Computed values

DFT-HSE06 run on orthorhombic IrIn2BiO8 (iridium indium bismuth oxide) (space group Cmmm, #65), (001) biaxial strain, ε = -1.6% finished: largest spin moment on one atom = 1.216 μB
WC run on B-Ta2O5, +2.25% uniaxial deformation along [100] finished: energy relative to the unstrained cell = 4.672 meV/atom, uniaxial stress, positive in tension = 5.631 GPa
optB88-vdW run on rhombohedral LaTlTe2 (lanthanum thallium telluride) (space group R-3m, #166) finished: hole mass (harmonic mean over directions) = 0.256 m_e, shear modulus (Hill average) = 17.37 GPa, Young's modulus (Hill average) = 43.84 GPa, elastic constant C11 = 54.55 GPa, elastic constant C12 = 15.84 GPa
PET-OMAD-S (machine-learned potential) run on tetragonal AlGa2P2As (space group I4/mmm, #139) finished: volume = 17.0 Å³/atom
optPBE-vdW run on tetragonal La-Ir-Cu-Tl compound La2Ir3CuTl4 (space group P-4m2, #115) finished: density of states within about 0.2 eV of the Fermi level = 0.429 states/eV per atom
HSE12s run on monoclinic CuNbO3 (copper niobium oxide) (space group P2_1/c, #14), (001) biaxial strain, ε = -1% finished: onset of strong absorption (10 per μm) = 2.546 eV, reflectance at 589 nm = 25.36 %, refractive index at 589 nm = 3.029, extinction coefficient at 589 nm = 0.004, refractive index at 193 nm = 2.701, extinction coefficient at 193 nm = 0.923
DFT-HSE06 run on monoclinic CdGePAs (space group Pc, #7) finished: density = 5.068 g/cm³, mean distance to the nearest neighbour = 2.419 Å, lattice constant a = 6.915 Å, lattice constant b = 8.308 Å, lattice constant c = 6.914 Å, β of the conventional cell = 106.3 °
DFT-PBEsol run on tetragonal Pd-Au-Zn compound PdAu2Zn5 (space group I4/mmm, #139) finished: volume = 14.6 Å³/atom
mTASK run on trigonal Hf3SSeTe4 (space group P3m1, #156), (0001) biaxial strain, ε = +0.8% finished: density of states within about 0.2 eV of the Fermi level = 0.057 states/eV per atom
PET-MAD-S 1.6+D3(BJ) (machine-learned potential) run on orthorhombic Y3GaO6 (yttrium gallium oxide) (space group Cmc2_1, #36), +1.6% uniaxial deformation along [100] finished: volume = 13.3 Å³/atom
DFT-HSE06 run on orthorhombic Ni-Ag compound NiAg (space group Pmma, #51), nonmagnetic calculation (remark: doubtful: it includes the strain energy of another functional's geometry) finished: energy relative to the ferromagnetic start = 469.1 meV per Ni atom
DFT (LDA) run on CrB-type MnB, (001) biaxial strain, ε = +2% finished: net magnetic moment = 0.77 μB/atom; vs experimental value: unstrained MnB (Cmcm): saturation moment per atom = 0.77 μB (10 K, vibrating-sample magnetometry)
EAM (force field) run on trigonal Co-Cu compound Co2Cu7 (space group P-31m, #162) finished: shear modulus (Hill average) = 53.62 GPa, Young's modulus (Hill average) = 141.6 GPa, elastic constant C11 = 226.6 GPa, elastic constant C12 = 95.24 GPa, elastic constant C13 = 74.62 GPa, elastic constant C33 = 242.9 GPa
DFT (LDA) run on orthorhombic Al2NP (space group Pmma, #51) (remark: doubtful: the cells may differ in a second way, such as a distortion that only some of them made, so their differences needn't come from the stated change) finished: calculated smallest direct gap = 0.293 eV
GLLB-SC run on trigonal MgZn5Te6 (magnesium zinc telluride) (space group P3m1, #156) finished: calculated band gap = 2.16 eV
DFT-r2SCAN run on rhombohedral Ge7S3SeTe3 (space group R3m, #160) finished: density = 5.221 g/cm³, mean distance to the nearest neighbour = 2.665 Å, lattice constant a = 3.979 Å, lattice constant c = 74.21 Å, mean distance from the Ge site to its 6 nearest neighbours = 2.921 Å
rVV10 run on C12H16NiO2S8 (space group P-1) finished: lowest optical phonon at the zone centre (negative if imaginary) = 46.80 cm⁻¹
PBEsol+DMFT run on cubic Cr-Ga compound CrGa (space group Fd-3m, #227), using the CrAl cell parameters finished: largest lasting moment of a d shell in the paramagnet = 0.642 μB, largest instantaneous moment of a d shell = 2.252 μB, mass enhancement of the quasiparticles = 1.674
r²SCAN+rVV10 run on tetragonal Y-Zn-Cd compound Y2Zn2Cd (space group P4/mbm, #127) finished: volume = 22.3 Å³/atom
N12 run on Ca2Co2Cu (space group Immm), spins up-up-down finished: net magnetic moment = 0.09 μB/atom
DFT (LDA) run on In3Ga4P6As (space group R3m), +3% biaxial strain in the (0001) plane finished: calculated band gap = 0.35 eV
mBEEF run on HfRu2Cu (space group P4/mmm) finished: density of states within about 0.2 eV of the Fermi level = 0.937 states/eV per atom, mean Fermi velocity = 4.002 10⁵ m/s
vdW-DF-cx run on Ti3Sn (space group Cmcm) finished: volume = 17.6 Å³/atom
DFT (LDA) run on tetragonal V-Fe-Co compound V2FeCo (space group P4/mmm, #123) finished: net magnetic moment = 0.58 μB/atom
DFT-HSE06 run on monoclinic Zn2Ge3O8 (space group C2/m, #12) finished: volume = 10.4 Å³/atom; vs experimental value: Zn2Ge3O8 (P4332): volume = 10.65 Å³/atom (diffraction)
DFT-HSE06 run on tetragonal YRu4Si6 (yttrium ruthenium silicide) (space group I-42m, #121) (remark: doubtful: it includes the strain energy of another functional's geometry) finished: formation energy = -0.69 eV/atom
PET-OMat-S (machine-learned potential) run on monoclinic Sr3N2 (strontium nitride) (space group C2/m, #12), +1.5% uniaxial deformation along [100] (remark: doubtful: it relaxed to a cell whose proportions differ from the given one's by over 8%) finished: energy relative to the unstrained cell = -0.443 meV/atom, uniaxial stress, positive in tension = -0.091 GPa
DFT-PBEsol run on MgAg2GeSe4 (space group I-42m) finished: volume = 25.3 Å³/atom
rev-vdW-DF2 run on trigonal Ge2Sb2Se5 (space group P3m1, #156) finished: formation energy = -0.22 eV/atom
PET-OMat-S (machine-learned potential) run on monoclinic Ag-Cu-Sn compound Ag2CuSn9 (space group C2/m, #12) finished: volume = 25.4 Å³/atom
r²SCAN-L run on orthorhombic Cu2ZnI4 (copper zinc iodide) (space group Fmm2, #42) finished: hole mass (harmonic mean over directions) = 0.733 m_e
HLE17 run on monoclinic TaYN2O (space group P2_1/c, #14) finished: calculated band gap = 1.89 eV; vs experimental value: TaYN2O (alloy, Pnma): band gap = 2.1 eV (diffuse reflectance)